Calculated properties

| formula | symmetry | system | expt. | theory | result |
|---|---|---|---|---|---|
| La3Au3Sb4 | I-43d, No. 220 | - | - | r2SCAN+rVV10 | mean atomic volume 26 Å^3/atom |
| NaBePdBr5 | Pm | - | - | HSE06 hybrid DFT | calculated smallest direct gap 2.47 eV |
| Ag2GaBSe4 | Pc, No. 7 | - | - | GW (G0W0@r2SCAN) | calculated bandgap 2.1 eV |
| BaZnGaSn2 | I-4m2, No. 119 | - | - | r2SCAN meta-GGA | magnetization M 0.0 μ_B/atom |
| Ca2PtAuAs2 | P-6m2, No. 187 | - | - | r2SCAN+rVV10 | magnetization M 0.0 μ_B/atom |
| Li2CuGe2 | I41/amd, No. 141 | - | - | DFT (PBEsol) | ρel-ph (T = 300 K, lowest-resistivity direction) 12.01 μΩ·cm; ratio of the largest to the smallest principal resistivity 1.41; Ziman resistivity ρe-ph at T = 77 K 1.79 μΩ·cm; phonon-limited (1/ρ)(dρ/dT) at room temperature 0.38 % per K; electron momentum relaxation time at room temperature (Drude model) 14.3 fs; ħω_p (PBEsol) 5.07 eV |
| Cs2PbBi2Te5 | R3m, No. 160 | - | - | HSE06 hybrid DFT | calculated smallest direct gap 1.45 eV |
| BaCuScSeS2 | Cmcm, No. 63 | - | - | r2SCAN meta-GGA | calculated EP at the smallest direct gap 0.00 eV |
| Mg2Ir3As | P63/mmc, No. 194 | - | - | r2SCAN meta-GGA | mass per unit volume 12.19 g/cc; signed distance to the hull of all other phases (positive above) 72 meV atom⁻¹; atomisation energy per atom 4.99 eV atom⁻¹; total density of states (TDOS) at EF 0.50 per eV per atom |
| Ga2Se3 (digallium triselenide) | R3m, No. 160 | - | Ga2Se3 (phase not stated): formation enthalpy -0.8416 eV/atom | r2SCAN+rVV10 | ΔHf -0.6 eV atom⁻¹ |
| Pb3HfSiS7 | P63, No. 173 | temperature: 300 | - | r2SCAN+rVV10 | c-axis κ_lat at room temperature from first-principles Boltzmann transport (r²SCAN) 1.10 W/m-K |
| Na2Au | P6/mmm, No. 191 | - | - | r2SCAN meta-GGA | mass per unit volume 6.38 g/cc; atomisation energy per atom 2.05 eV atom⁻¹; total density of states (TDOS) at EF 0.287 per eV per atom |
| RbKPb2O3 | R32 | - | - | HSE06 hybrid DFT | calculated bandgap 2.6 eV |
| Nb5Pt3 | Pmn21, No. 31 | - | - | r2SCAN meta-GGA | degree of current spin polarization (negative when minority-spin dominated) 0.0 %; smallest principal value of the plasma frequency tensor 1.97 eV; maximum directional plasma frequency ωp,max 2.76 eV; ρλ product 20.3 10⁻¹⁶ Ω m²; resistivity times electron mean free path along the axis where the product is smallest 16.3 10⁻¹⁶ Ω m²; resistivity × electron MFP, worst axis 23.5 10⁻¹⁶ Ω m² |
| CuAl2-type iron distannide | - | - | ordered moment 1.7 μB (for Fe, 5 K, magnetic structure in MAGNDATA) | r2SCAN meta-GGA | largest atomic magnetic moment 2.50 μB; μ_0M_s 0.00 T; abs(P(EF)) 0.0 %; energy by which FM order is favored over the best competing order -63 meV per magnetic atom |
| ZnTe (zinc telluride) | F-43m, No. 216 | - | electron mass 0.12 m_e (cubic (Td), single crystal), hole mass 0.65 m_e (zincblende) | r2SCAN+rVV10 | electron effective mass for density of states calculations 0.12 m0; smallest principal value of the conduction-band effective mass tensor 0.12 m0; heaviest principal electron mass 0.12 m0; energy of the next band above the CBM at the same k-point, relative to the CBM 2.93 eV; hole DOS mass 1.52 m0; smallest principal effective mass of holes 0.49 m0 |
| YBr4O(ClO2) | Pc, No. 7 | - | - | derived from perturbation theory for the dielectric response (r2SCAN) | in-plane birefringence 0.829 |
| YTeBr | Pmmn, No. 59 | - | - | r2SCAN+rVV10 | mass per unit volume 4.74 g/cc; atomisation energy per atom 4.64 eV atom⁻¹ |
| Li3CuNb4O8 | P63/mmc, No. 194 | - | - | r2SCAN+rVV10 | mean atomic volume 10 Å^3/atom |
| Nb2O5 (niobia) | P2/m, No. 10 | - | Nb2O5 (orthorhombic, Pbam): band gap 3.5 eV | HSE06 hybrid DFT | calculated smallest direct gap 3.70 eV |
| Th2N2Se | P-3m1 | - | - | r2SCAN+rVV10 | mean atomic volume 20 Å^3/atom |
| Se2S2Cl2 | C2/c, No. 15 | - | - | r2SCAN+D4 | magnetization M 0.0 μ_B/atom |
| PdScO2 | P63/mmc, No. 194 | - | - | r2SCAN+rVV10 | mass per unit volume 5.89 g/cc; signed distance to the hull of all other phases (positive above) 133 meV atom⁻¹; atomisation energy per atom 6.06 eV atom⁻¹; total density of states (TDOS) at EF 0.13 per eV per atom |
| GeSbAs | Pnma, No. 62 | gap: own, wavelength: 589, thickness: 500 | - | r2SCAN with independent particles and r2SCAN's gap, where absorption reaches 1 per μm | photon energy at which the absorption coefficient reaches 1 μm⁻¹ 0.56 eV |
| ScTi2N3 | P-3m1, No. 164 | - | - | r2SCAN meta-GGA | mass per unit volume 5.05 g/cc; signed distance to the hull of all other phases (positive above) 0 meV atom⁻¹; atomisation energy per atom 6.65 eV atom⁻¹; total density of states (TDOS) at EF 0.33 per eV per atom |
| La4H9 | I4/mmm, No. 139 | - | - | r2SCAN+rVV10 | degree of current spin polarization (negative when minority-spin dominated) 0.0 %; √⟨v_F²⟩ 4.21 10⁵ m/s; smallest principal value of the plasma frequency tensor 1.78 eV; ρλ product 28.6 10⁻¹⁶ Ω m²; resistivity times electron mean free path along the axis where the product is smallest 22.2 10⁻¹⁶ Ω m²; resistivity × electron MFP, worst axis 67.5 10⁻¹⁶ Ω m² |
| LaInO2 | R-3m, No. 166 | - | - | r2SCAN meta-GGA | mean atomic volume 19 Å^3/atom |
| tetragonal zirconium trialuminide | - | - | - | r2SCAN meta-GGA | spectral bandwidth of optical hyperbolicity 0.00 eV; L* 81; plasma energy (minimum over polarisation directions) 3.52 eV |
| TeI4 (tellurium(IV) iodide) | I4/mmm, No. 139 | - | - | r2SCAN+rVV10 | mean atomic volume 41 Å^3/atom |
| rock-salt potassium fluoride | - | - | band gap 10.8 eV | HSE06 hybrid DFT | calculated smallest direct gap 8.26 eV |
| LiMgVO4 | Imma, No. 74 | spin polarization neglected | LiMgVO4 (Cmcm): volume 10.80 Å³/atom (293 K, diffraction) | r2SCAN meta-GGA | mean atomic volume 10 Å^3/atom |
| MgS2 | R-3m, No. 166 | - | - | DFT-LDA | attenuation length at a wavelength of 30.4 nm from time-dependent DFT 376.2 nm; attenuation length at a wavelength of 58.4 nm from time-dependent DFT 24.7 nm; R(30.4 nm) from TDDFT 0.16 %; R(58.4 nm) from TDDFT 6.7 %; attenuation length at λ = 30.4 nm normalized to its value at λ = 58.4 nm 15.2 |